Computed values

Within PBE, Fe2CoNiB2 (space group Cm) is found to have a net magnetic moment μ of 0.87 μB per atom.
InOBr (space group Pmmn) was studied in PBE+D3, where its calculated widest band gap in the vicinity of the Fermi level equals 2.081 eV and its calculated energy separation between the highest filled and lowest empty states equals 2.081 eV.
Neutral antisite Te on the Hg sublattice (Te<sub>Hg</sub>) in HgZn<sub>2</sub>SeTe<sub>2</sub> (space group P3m1) (24-atom supercell, elemental reference states) was studied in PBEsol, where its formation enthalpy equals 2.12 eV.
a HfGa(11-20) slab (space group P-6m2) (7.8 Å thick) was studied in PBE, where its average nearest-neighbour interatomic distance equals 2.843 Å, its film thickness measured between the outermost atomic centers equals 5.966 Å and its minimum nearest-neighbour distance equals 2.805 Å.
N incorporated on the O sublattice (N<sub>O</sub>) (site 2 of 3) in SnSi<sub>2</sub>O<sub>6</sub> (space group C2) (1 in every 24 substituted) was studied in PBEsol, where its substitution energy equals 5.08 eV.
In<sub>2</sub>GaAsSb<sub>2</sub> (space group Imm2) was studied in PBEsol, where its formation enthalpy equals 0.00 eV/atom.
Within PET-OMAD-S (machine-learned potential), ordered In<sub>0.5</sub>Al<sub>0.5</sub>P<sub>0.5</sub>Sb<sub>0.5</sub> (space group P3m1) is found to have a mean atomic volume of 26.8 Å³/atom.
Pb6Sn4SeS3Te6 (space group C2) was studied in MACE-MPA-0 (machine-learned potential), where its mean atomic volume equals 31.6 Å³/atom.
SnGe<sub>2</sub>Sb<sub>6</sub>S<sub>3</sub>Te<sub>9</sub> (space group Cm) was studied in rVV10, where its mean atomic volume equals 31.2 Å³/atom.
Si<sub>4</sub>Ge<sub>3</sub>C (space group P-43m) was studied in LDA, where its formation enthalpy equals 0.22 eV/atom.
Within SCAN, Cd<sub>3</sub>SSe<sub>2</sub> (space group Cm) is found to have a calculated widest band gap in the vicinity of the Fermi level of 1.114 eV and a calculated energy separation between the highest filled and lowest empty states of 1.114 eV.
S incorporated on the N sublattice (S<sub>N</sub>) (site 2 of 2) in Hf<sub>5</sub>C<sub>2</sub>N<sub>3</sub> (space group C2/m) (1 in every 9 substituted) was studied in PBEsol, where its substitution energy equals 2.06 eV.
Al<sub>3</sub>As<sub>2</sub>Sb (space group I-4m2) was studied in PBEsol+D3(BJ), where its hole effective mass m<sub>h</sub>* harmonically averaged over directions equals 0.207 mₑ.
Measurements on Pd (Fm-3m) find a volume of 14.75 Å³/atom (diffraction). Within LDA, Pd is found to have a mean atomic volume of 14.2 Å³/atom.
Within PBEsol, a neutral Ga monovacancy (V<sub>Ga</sub>) (4-fold site) in GaAlO<sub>3</sub> (space group P1) (30-atom supercell) is found to have a mean outward NN displacement Δr around the defect of 0.009 Å and a largest displacement magnitude among host-lattice atoms of 0.140 Å.
GaSb was studied in PBE, where its mean atomic volume equals 30.0 Å³/atom.